First-principles data

tetragonal LiO (lithium oxide) (space group P4$_{2}$/mnm), under 3 GPa pressure by r2SCAN meta-GGA => static dielectric constant ε$_{0}$ 5.9
rhombohedral Li$_{2}$KInCl$_{6}$ (lithium potassium indium chloride) (space group R-3) by GGA-PBEsol (remark: without LO-TO splitting) => highest optical phonon frequency at Γ 321 1/cm
orthorhombic AgAlSSe (space group I2$_{1}$2$_{1}$2$_{1}$) by GGA-PBEsol => volume 22.3 Å3/atom
rhombohedral O$_{6}$TeW (space group R-3) by GW (G0W0@HSE06) => calculated lowest direct bandgap 4.414 eV
antiperovskite OPbSr$_{3}$ (space group Pm-3m) by AM05 (remark: without LO-TO splitting) => highest optical phonon frequency at Γ 249 1/cm
trigonal LaNi$_{2}$As$_{2}$ (lanthanum nickel arsenide) (space group P-3m1) by r2SCAN meta-GGA => bulk resistivity at room temperature 25.6 μΩ-cm
monoclinic Au$_{2}$BaSe$_{2}$SiTe$_{2}$ (space group C2), lattice parameters set to BaAg$_{2}$SiSe$_{2}$Te$_{2}$ values by r2SCAN meta-GGA (remark: without LO-TO splitting) => highest optical phonon frequency at Γ 391 1/cm
cubic Ca$_{2}$AlVO$_{6}$ (calcium aluminum vanadium oxide) (space group Fm-3m) by RPA@r2SCAN (remark: doubtful: it includes the strain energy of another functional's geometry) => heat of formation -3.04 eV atom⁻¹
rhombohedral Pb$_{2}$SeSn$_{2}$Te$_{3}$ (space group R3m) by TASK => calculated VBM–CBM gap 0.93 eV
lanthanum titanium phosphide (LaTiP2) (space group R-3m, rhombohedral), lattice fixed to that of LaScP2 by r2SCAN meta-GGA => mean density of states in a window of roughly ±0.2 eV centred on E$_{F}$ 0.672 states/eV per atom, avg. Fermi velocity v$_{F}$ 3.403 10⁵ m/s
monoclinic CaAl$_{2}$O$_{4}$ (calcium aluminum oxide) (space group P2$_{1}$/m) by PBE0 => volume 10.3 Å3/atom [experiment: CaAl2O4 (P21/c): volume = 12.73 Å³/atom (diffraction)]
hexagonal C$_{2}$SiTi$_{2}$V (space group P6$_{3}$mc) by WC (remark: doubtful: it includes the strain energy of another functional's geometry) => heat of formation -0.84 eV atom⁻¹
rhombohedral CaPbF$_{6}$ (calcium lead fluoride) (space group R-3) by r2SCAN meta-GGA (remark: without LO-TO splitting) => highest optical phonon frequency at Γ 551 1/cm
tetragonal CaZnMo$_{2}$O$_{8}$ (calcium zinc molybdenum oxide) (space group I-4) by GGA-PBEsol => heat of formation -2.14 eV atom⁻¹
titanium gold nitride (Ti3AuN) (space group Pm-3m, cubic), (001) in-plane biaxial strain of +1% by GGA-PBEsol (remark: without LO-TO splitting) => highest optical phonon frequency at Γ 681 1/cm
tetragonal Cl$_{4}$K$_{2}$S (space group I4/mmm) by WC (remark: doubtful) => m$_{e}$* 0.82 m0